{"formula": "ordered HfS0.5Se1.5", "sg": "P-3m1, no. 164", "case": "25% unlike-species pairs, P-3m1 ordering", "xc": "PBE+D3(BJ)", "calculated lowest direct bandgap [eV]": 1.162, "experiment": "HfS0.5Se1.5 (alloy, P-3m1): band gap 1.35 eV (300 K, optical absorption edge)"}